beta-mercury sulfide (space group F-43m) by r2SCAN+rVV10 -> bulk modulus 61 GPa; vs measured: HgS (cinnabar, P3121): bulk modulus = 19.4 GPa (diamond-anvil powder XRD)
manganese telluride (space group P6_3/mmc), -2% axial strain in the [11-20] direction by DFT (PBEsol) (remark: not the ground state) -> calculated band gap 0.00 eV; vs measured: MnTe (P63/mmc): band gap = 1.3 eV (roughly, an indirect gap, at liquid-helium temperature, on a bulk sample)